| Formula | Symmetry | System | Theory | Remark | Result | measured |
|---|---|---|---|---|---|---|
| 36H-SiC | #156 | - | r2SCAN | - | volume per atom 10.3 Å3/atom | volume 10.33 Å³/atom (diffraction) |
| C16H4Cl4N4 | #2 | under an applied pressure of 4 GPa | r2SCAN+D3(BJ)-ATM | doubtful | orientationally averaged effective hole mass (harmonic average) 1.912 m_0 | - |
| ZrTeS4 | #10 | - | vdW-DF3-opt1 | - | volume per atom 23.3 Å3/atom | - |
| Sn2Rh | #64 | (010) plane strained biaxially by -1% | SCAN | - | DOS within ~0.4 eV of E_F 0.335 states/eV per atom | - |
| SnTeS4 | #10 | - | r2SCAN+rVV10 | - | theoretical band-gap energy 0.86 eV | - |
| ZnNi2Hf | #123 | - | HSEsol | - | C13 130.3 GPa; C33 238.5 GPa; C44 51.54 GPa; Poisson's ratio (Hill) 0.340; polycrystalline P-wave velocity 4.641 km s⁻¹; transverse sound velocity v_t of the polycrystalline aggregate 2.283 km s⁻¹ | - |
| LiNi5P | #123 | +1.5% [110] uniaxial strain | r2SCAN | - | average lateral strain -0.466 % | - |
| ZrHfCu4Se6 | #6 | +1.6% [010] uniaxial strain | PET-OMAD-S+D3(BJ) (machine-learned potential) | - | volume per atom 19.4 Å3/atom | - |
| PbTa3 | #121 | - | PET-MAD-S 1.6 (machine-learned potential) | - | volume per atom 20.0 Å3/atom | - |
| Fe4Pt5Ni | P4/mmm | - | r2SCAN | - | unit-cell parameter a 2.727 angstrom; unit-cell parameter c 18.50 angstrom; density 15.18 g cm⁻³; mean distance to the closest neighbouring atom 2.668 angstrom; shortest Pt–neighbor distance in the first coordination shell 2.642 angstrom; maximum distance from Pt to its first-shell neighbors 2.727 angstrom | - |
| AgK5O2Se | #123 | -2% [001] uniaxial strain | r2SCAN | - | ΔE vs. the undeformed cell 2.107 meV per atom; uniaxial stress (tension positive) -1.252 GPa | - |
| GaIn4N5 | #87 | +0.8% [100] uniaxial strain | GFN1-xTB (tight binding) | - | ΔE vs. the undeformed cell 0.575 meV per atom; uniaxial stress (tension positive) 1.594 GPa | - |